PET-MAD-S 1.6 (machine-learned potential) predicts that a neutral Ti-on-Ta antisite defect in TiTa₂NbC₄ [No. 123] (32 atoms per supercell, pure elements as reference) has an energy of formation of -0.76 eV.
DFT-HSE06 gives the neutral H interstitial in Ti₃InN₂ [No. 194] (48 atoms per supercell) a D(E) averaged from about 0.4 eV below to about 0.4 eV above EF of 0.398 states/eV per atom.
DFT-PBEsol gives the (110) surface of Nb5CrMn4 [P4/mmm] (8.6 Å film) a D(E) averaged from about 0.2 eV below to about 0.2 eV above EF of 0.935 states/eV per atom, a spin polarisation in the vicinity of the Fermi level of -12.07 % and a maximum local spin moment of 1.373 μB.
DFT-HSE06 predicts that a neutral Sb monovacancy in AuBi₂Sb [No. 166] (28 atoms per supercell) has a D(E) averaged from about 0.4 eV below to about 0.4 eV above EF of 0.413 states/eV per atom.
DFT-HSE06 gives Cd₂HgZn₂S₅ [No. 8] a formation energy per atom of -0.70 eV per atom.
LAK predicts that Sc₈Te₇Se₅ [No. 1] (remark: doubtful: it includes the strain energy of another functional's geometry) has a formation energy per atom of -1.49 eV per atom.
DFT-HSE06 predicts that SrRh₂Zn₂ (100) [No. 139] (4.3 Å thin film) (remark: doubtful) has a work function of 3.25 eV.
DFT-PBEsol predicts that a neutral Nb monovacancy in TiNb₂Al₉ [No. 69] (36 atoms per supercell, pure elements as reference) has an energy of formation of 2.65 eV.
vdW-DF-C09 gives Cd₅Hg₃Se₄Te₄ [No. 6] a calculated E_LUMO − E_HOMO of 0.019 eV.
r2SCAN+rVV10 predicts that K₂NaCrF₆ [No. 225] has a maximum local spin moment of 2.533 μB.
r2SCAN+rVV10 gives Sc₃InGaN₅ (010) [No. 44] (4.5 Å thin film) an E_vac − E_VBM of 4.19 eV.
DFT-PBEsol predicts that Li substituting for Ga (14-fold site) in ScCoGa₃ [No. 221] (1 in every 18 substituted) has a D(E) averaged from about 0.4 eV below to about 0.4 eV above EF of 0.497 states/eV per atom.
r2SCAN+rVV10 gives a neutral Te-on-Cu antisite in CuCo2Te4 [I41/amd] (28-atom cell) a D(E) averaged from about 0.4 eV below to about 0.4 eV above EF of 0.391 states/eV per atom.
DFT (LDA) gives HfV₂WO₁₀ [No. 75] a calculated largest gap near EF of 1.010 eV and a calculated E_LUMO − E_HOMO of 1.010 eV.
DFT (LDA) gives SnW₂MoS₈ [No. 25] a D(E) averaged from about 0.4 eV below to about 0.4 eV above EF of 0.221 states/eV per atom.
DFT-PBEsol predicts that In substituting for Mg in chalcopyrite MgSiP₂ (1 in every 10 substituted) has a calculated largest gap near EF of 1.154 eV and a calculated E_LUMO − E_HOMO of 0.000 eV. In the lab, undoped MgSiP2 (I-42d) shows a band gap of 2.2 eV.
BEEF-vdW predicts that BaMg₂P₂O₈ (101̄1) [No. 147] (12.0 Å thin film) has an E_vac − E_VBM of 6.56 eV.
DFT-PBEsol predicts that a (001) film of Zr₃Au₂Zn₄ (~14 Å thick ({10-11} of the parent hexagonal lattice)) has a D(E) averaged from about 0.2 eV below to about 0.2 eV above EF of 0.624 states/eV per atom.
DFT-PBEsol gives Zr₃Pt₄As₄ [No. 121] a formation energy per atom of -0.81 eV per atom.
DFT-PBEsol predicts that a (11-20) film of Zr₂Zn₂GaAl (approximately 8 Å thick, with Sn on the outermost Al sites) has a mean nearest-neighbor separation of 2.635 Å, an out-of-plane distance between the outermost atoms of 7.047 Å and a distance from a substituted site to the nearest host atom in the film of 2.682 Å.
DFT-r2SCAN gives Bi substituting for As in AgAsS [Pnma] (1 in 8) a calculated E_LUMO − E_HOMO of 0.042 eV.
DFT-HSE06 predicts that Ba₂SbSnP (100) [No. 11] (14.7 Å thin film) has a calculated band gap of 0.61 eV.
DFT-HSE06 gives Sr substituting for La (20-fold site) in LaCo₄B [No. 191] (1 in every 6 substituted) (remark: doubtful: it includes the strain energy of another functional's geometry) a substitution energy E_sub of -1.70 eV.
DFT-PBEsol gives the (001) surface of Cu6Zn5Ge [P2/m] (12.7 Å film) a D(E) averaged from about 0.2 eV below to about 0.2 eV above EF of 0.295 states/eV per atom.
HSEsol predicts that UTcC₂ (001) [No. 62] (16.4 Å thin film) has a work function of 4.89 eV.
DFT-HSE06 predicts that a neutral Cs-on-Sr antisite defect in Cs₂SrMgBi₂ [No. 115] (24 atoms per supercell, pure elements as reference) (remark: doubtful: it includes the strain energy of another functional's geometry) has an energy of formation of 3.04 eV.
DFT-r2SCAN gives TaRh₂Al (100) [No. 139] (6.1 Å thin film) a work function of 4.63 eV.
r2SCAN+rVV10 gives Au₃Ag (0001) [No. 194] (9.6 Å thin film) (remark: doubtful) a D(E) averaged from about 0.2 eV below to about 0.2 eV above EF of 0.333 states/eV per atom.
DFT-PBEsol predicts that PbSbO₂I [No. 11] has a compression modulus of 34 GPa.
DFT-r2SCAN predicts that a (101) film of Sc5Cu4Al (about 13 Å thick ({510} on the underlying cubic axes), with Au for the outermost Cu) has a D(E) averaged from about 0.2 eV below to about 0.2 eV above EF of 0.659 states/eV per atom, a spin polarisation in the vicinity of the Fermi level of 0.54 % and a maximum local spin moment of 0.344 μB.
TASK gives Tl₃AsSe₂S [No. 8] an electron band mass of 0.41 mₑ.
DFT-PBEsol predicts that Y₃CBi (100) [No. 127] (6.9 Å thin film) has a work function of 2.83 eV.